{"formula": "CsRbNaYCl6", "sg": "F-43m", "case": "-2.4% biaxial strain in the (001) plane", "xc": "GGA-PBEsol", "remark": "doubtful", "hole effective mass m_h* harmonically averaged over directions [m₀]": 1.575}
{"formula": "AlIn3O6", "sg": "Cmc21, no. 36", "xc": "HSE", "density [g cm⁻³]": 6.502, "mean nearest-neighbor separation [angstrom]": 1.955, "a-axis lattice constant [angstrom]": 8.554, "b-axis length [angstrom]": 10.37, "cell length c [angstrom]": 5.384}
{"formula": "MnP-type IrSi", "sg": "Pnma", "case": "+0.5% biaxial strain in the (001) plane", "xc": "TM", "electronic DOS in a window of about ±0.2 eV centered on the Fermi energy [states/eV per atom]": 0.413, "strain energy [meV per atom]": 0.696, "mean biaxial stress (tension positive) [GPa]": 1.758}
{"formula": "Ag3NiBa2Si2", "sg": "P3m1, no. 156", "case": "at 6 gigapascals", "xc": "r²SCAN", "electronic DOS in a window of about ±0.2 eV centered on the Fermi energy [states/eV per atom]": 0.402}
{"formula": "Pd2AgY3Si2Ge", "sg": "Amm2, no. 38", "case": "uniaxially strained by +3% along [100], zero transverse strain", "xc": "LAK", "electronic DOS in a window of about ±0.2 eV centered on the Fermi energy [states/eV per atom]": 0.544}
{"formula": "GeInSbTe4", "sg": "Cm, no. 8", "xc": "rev-vdW-DF2", "electronic DOS in a window of about ±0.4 eV centered on the Fermi energy [states/eV per atom]": 0.277}
{"formula": "Al3Co3WTa", "sg": "Pmm2, no. 25", "xc": "GGA-PBEsol", "density [g cm⁻³]": 9.776, "mean nearest-neighbor separation [angstrom]": 2.489, "a-axis lattice constant [angstrom]": 2.795, "b-axis length [angstrom]": 4.289, "cell length c [angstrom]": 8.822, "average nearest-neighbor distance at the 12-coordinate W site [angstrom]": 2.697}
{"formula": "Pt4Ni3Sn", "sg": "I4/mmm", "case": "spins ferromagnetic", "xc": "GGA-PBEsol", "elastic stiffness coefficient c12 [GPa]": 186.3, "elastic stiffness coefficient c13 [GPa]": 200.8, "elastic stiffness coefficient c33 [GPa]": 288.2, "elastic stiffness coefficient c44 [GPa]": 95.89, "Poisson's ratio (Voigt–Reuss–Hill average)": 0.351, "v_L (polycrystal) [km s⁻¹]": 4.576}
{"formula": "Zn2AgCu3Si2Te8", "sg": "C2, no. 5", "xc": "r²SCAN", "computed band gap E_g [eV]": 0.49}
{"formula": "CdZn2SeTe2", "sg": "P3m1", "xc": "MACE-MPA-0 (machine-learned potential)", "V/N [Å³ per atom]": 30.1}
{"formula": "Ba2Li6In", "sg": "P-3m1", "case": "-1.5% uniaxial strain along [0001]", "xc": "HISS", "computed band gap E_g [eV]": 0.00}
{"formula": "Ga", "sg": "Pm-3n", "xc": "HSE", "V/N [Å³ per atom]": 18.9, "lab value": "Ga (Cmcm): volume 18.63 Å³/atom (220 K, diffraction)"}
{"formula": "Rh3Pu", "sg": "Pm-3m, no. 221", "case": "+3.6% biaxial strain in (111), no Poisson relaxation", "xc": "GGA-PBEsol", "min. optical phonon freq. at Γ (imag. as negative) [cm⁻¹]": 53.96}
{"formula": "ZnCaPbS3", "sg": "Cmcm, no. 63", "xc": "r²SCAN", "computed band gap E_g [eV]": 2.46}
{"formula": "NbAlLu2O7", "sg": "Cm, no. 8", "case": "-0.8% equibiaxial strain in (001)", "xc": "LAK", "V/N [Å³ per atom]": 14.4}
{"formula": "Rh5Ag", "sg": "Cmmm", "xc": "GGA-PBEsol", "electronic DOS in a window of about ±0.2 eV centered on the Fermi energy [states/eV per atom]": 1.712, "Hill-averaged shear modulus G_H [GPa]": 116.0, "Hill Young's modulus E_H [GPa]": 301.5, "Poisson's ratio (Voigt–Reuss–Hill average)": 0.300, "v_L (polycrystal) [km s⁻¹]": 5.745, "polycrystalline shear wave velocity [km s⁻¹]": 3.071}